pyrophyllite dehydroxylate (Al2O11Si4)
functional: HSE06+D3
V/N: 13.1 Å³/atom
lab value: volume 13.06 Å³/atom (diffraction)

(11-20) BiC2SnY4 surface in No. 187, 3.6 Å film
functional: HISS
remark: doubtful: it includes the strain energy of another functional's geometry
specific surface energy: 0.93 J/m²